Simulation summary

* BaNi₂TeO₆ [No. 162]: r2SCAN+U volume per atom 16 Å³/atom
* BaRu₂O₅F₂ [No. 5]: DFT-r2SCAN volume per atom 14 Å³/atom
* perovskite rubidium manganese fluoride: DFT-HSE06 magnetic moment per atom 0.0 μB/atom
* WCl5 [C2/c]: r2SCAN+U+rVV10 current spin polarization along the optimal direction 0.0 %, maximum altermagnetic spin splitting 0.00 eV, average AM spin splitting 0.000 eV, altermagnetic (AM) stabilisation energy ΔE = min(E_non-AM) − min(EAM) -4.5 meV per magnetic atom
* V₂InC [No. 194]: DFT-r2SCAN shear modulus 112 GPa, Young's modulus E 274 GPa
* Ti₂O₂N [No. 62]: DFT-PBE magnetic moment per atom 0.0 μB/atom
* Rb₂LiInBr₆ [No. 225]: r2SCAN+rVV10 magnetic moment per atom 0.0 μB/atom
* Rb₂PoI₆ [No. 87]: r2SCAN+rVV10 volume per atom 44 Å³/atom
* Ba₃Pb₂Bi₂O₁₂ [No. 155]: the learned potential PET-MAD, at its own relaxed structure and not DFT's mean atomic volume of the MLFF-optimized structure 16.00 Å³/atom, MLFF-predicted E_form after MLFF relaxation -1.655 eV per atom, formation energy with respect to competing phases, with relaxations and energies from the same ML interatomic potential 78 meV per atom
* Mg₂PtBe [No. 194]: r2SCAN+rVV10 density 6.57 g/cm3, energy above the convex hull of competing phases 95 meV per atom, atomisation energy per atom 3.90 eV per atom, density of states at the Fermi energy 0.41 per eV per atom
* ordered Ba₀.₅Sr₀.₅S [No. 166]: r2SCAN+rVV10 magnetic moment per atom 0.0 μB/atom
* Ce₂YScO₆ [No. 14]: DFT-r2SCAN formation enthalpy -3.7 eV per atom
* rubidium tetrachlorochromate(II) [No. 139]: r2SCAN+U+rVV10 volume per atom 28 Å³/atom [measured: volume = 29.78 Å³/atom (diffraction)]
* Sr2CrO3Br [P4/nmm]: r2SCAN+U+rVV10 formation enthalpy -2.8 eV per atom
* WOsSi [No. 62]: DFT-r2SCAN shear modulus 98 GPa, Young's modulus E 265 GPa
* Pb2TiTcO6 [C2/m]: DFT-HSE06 theoretical bandgap 1.7 eV